Calculated properties

We ran DFT (PBEsol) on PtNiCu2Al4 in Pmmm, No. 47 ((001) in-plane biaxial strain of +1%) and found that its volume per atom is 13.1 A^3/atom.
When SbGa3Al2N6 in P3m1, No. 156 is calculated with DFT (LDA) (remark: doubtful: it includes the strain energy of another functional's geometry), the ΔHf is -0.80 eV per atom.
We ran DFT (LDA) on 4H-SiC in P63mc and found that its relative total energy (R3m phase taken as zero) is -0.15 meV per atom.
When TiGeO4 in P-42_1m, No. 113 ((001) in-plane biaxial strain of -1.5%) is calculated with RPBE, the calculated energy band gap is 1.59 eV.
We ran WC on Ga2PSb in R-3m, No. 166 and found that its calculated energy band gap is 0.00 eV.
When Ba2SnPbO6 in P4/mmm, No. 123 is calculated with DFT (PBE) (remark: doubtful), the DOS near EF (about ±0.2 eV) is 0.046 states/eV per atom.
We ran DFT (PBEsol) on VGe3 in Pm-3n, No. 223 (+2.4% [111] uniaxial strain, lateral dimensions fixed) and found that its average nearest-neighbour interatomic distance is 2.595 Å, its shortest bond length from Ge to its first coordination sphere is 2.527 Å and its maximum distance from Ge to its first-shell neighbors is 3.128 Å.
We ran PET-OMAD-S (machine-learned potential) on Mg5ZnTe6 in P31m, No. 157 and found that its incompressibility is 36 GPa.
When HfGeSi2O8 in I-4m2 (-3% biaxial strain in the (001) plane, other dimensions held) is calculated with DFT (PBEsol), the harmonic mean of the directional hole effective masses is 1.770 m0 and the mean in-plane stress σ∥ (positive = tensile) is -17.25 GPa.
We ran DFT (PBE) on In3AlNSb3 in Pmm2, No. 25 and found that its volume per atom is 28.8 A^3/atom.
We ran DFT (LDA) on WS2 in P63/mmc (+3% biaxial strain in the (0001) plane, other dimensions held) and found that its ΔE vs. the undeformed cell is 28.39 meV per atom and its mean in-plane stress σ∥ (positive = tensile) is 8.568 GPa.
We ran MACE-MPA-0 (machine-learned potential) on MgSnZn2O4 in P3m1 and found that its volume per atom is 13.8 A^3/atom.
We ran PBEsol+D3(BJ) on CdAlS2Cl in P2/m, No. 10 (4.5 GPa) and found that its calculated direct band gap is 1.873 eV.
We ran AM05 on Cu2FeSSe2 in P3m1, No. 156 (+2% axial strain in the [11-20] direction) and found that its net magnetic moment μ is 0.30 μ_B/atom.
We ran DFT (r2SCAN) on NiSiC in F-43m and found that its calculated energy band gap is 0.00 eV.
When V7WCN5 in Amm2 (on the lattice of Nb7WCN5) is calculated with DFT (PBE), the average nearest-neighbour interatomic distance is 2.118 Å and the mean first-shell distance ⟨R⟩ for the V site is 2.180 Å.
We ran MACE-MPA-0 (machine-learned potential) on Mg4CuO5 in R-3m, No. 166 and found that its lowest Γ-point phonon frequency excluding acoustic modes (imaginary reported as negative) is -59.27 cm^-1.
When InGaSe2 in P-6m2, No. 187 ((0001) biaxial strain, ε∥ = +1.6%, ε⊥ = 0) is calculated with PBEsol+D3(BJ), the electron band mass is 0.07 m0.
When Zr3GeO8 in I-42m, No. 121 ((001) in-plane biaxial strain of +1.6%) is calculated with DFT (PBE), the lattice constant a is 5.122 Å, the unit-cell edge length c is 10.46 Å, the volumetric mass density is 5.739 g/cc, the average nearest-neighbour interatomic distance is 1.974 Å, the shortest bond length from Zr to its first coordination sphere is 2.077 Å and the maximum distance from Zr to its first-shell neighbors is 2.272 Å. As measured, unstrained Zr3GeO8 (I-42m) has a = 5.005, c = 10.55 Å (neutron diffraction).
When α-boron ((10-10) biaxial strain, ε∥ = -2.4%, ε⊥ = 0) is calculated with DFT (PBEsol), the calculated energy band gap is 1.18 eV. When unstrained B (phase not stated) is measured, the band gap is 1.55 eV (298 K).
We ran PBEsol+SOC on B2 cesium iodide and found that its electron band mass is 0.28 m0. Experiment gives it an electron mass of 0.96 m_e (CsCl type, polaron mass).
We ran DFT (PBE) on Mg4ZrSnSi2N8 in P1, No. 1 and found that its volume per atom is 12.4 A^3/atom.
When V3NiSi4 in R3, No. 146 is calculated with DFT (PBE), the ΔHf is -0.42 eV per atom.
When NbCr3O8 in Pm, No. 6 is calculated with r2SCAN+rVV10, the DOS near EF (about ±0.4 eV) is 0.257 states/eV per atom, the spin polarization around the Fermi energy is 100 % and the max. atomic spin moment ms is 2.134 μ_B.
We ran DFT (PBEsol) on CdCoO2 in P-4m2, No. 115 and found that its lattice constant a is 3.346 Å, its unit-cell edge length c is 4.803 Å, its volumetric mass density is 6.280 g/cc, its average nearest-neighbour interatomic distance is 1.998 Å, its shortest bond length from Cd to its first coordination sphere is 2.211 Å and its maximum distance from Cd to its first-shell neighbors is 2.211 Å.
We ran DFT (LDA) on γ-Si3N4 in Fd-3m and found that its arithmetic mean of the Voigt and Reuss shear moduli is 263.9 GPa, its Hill-averaged Young's modulus is 614.6 GPa and its relative total energy (P63/m phase taken as zero) is 26.49 meV per atom. Experiment gives it a shear modulus of 148 GPa (γ, spinel, nanoindentation) and a Young's modulus of 583.8 GPa (cubic spinel (gamma), ceramic, Brillouin scattering).
When β-Sn-type indium antimonide ((001) in-plane biaxial strain of +1.6%) is calculated with DFT (PBEsol), the out-of-plane strain ε⊥ for the (001) orientation is -0.509 %.
We ran DFT (PBE) on LuMg3 in Pm-3m, No. 221 and found that its second-order elastic constant C44 is 39.01 GPa and its isotropic Poisson ratio (VRH) is 0.336.
We ran DFT (PBEsol) on MnWSb2 in P-3m1, No. 164 (1.5 GPa) (remark: doubtful: it relaxed to a cell whose proportions differ from the given one's by over 8%) and found that its volume per atom is 18.7 A^3/atom.
We ran DFT (PBEsol) on LaRu3Si2 in P6/mmm, No. 191 and found that its lattice constant a is 5.623 Å, its unit-cell edge length c is 3.590 Å, its volumetric mass density is 8.417 g/cc and its average nearest-neighbour interatomic distance is 2.558 Å. As measured, LaRu3Si2 (P6/mmm) has a = 5.676, c = 3.558 Å (powder XRD at room temperature).
We ran PBE+D3(BJ) on VMoSe3S in P3m1, No. 156 (1 GPa) and found that its net magnetic moment μ is 0.14 μ_B/atom.
We ran PBE+D3(BJ) on Re2SSe3 in P-6m2, No. 187 and found that its ΔHf is -0.18 eV per atom.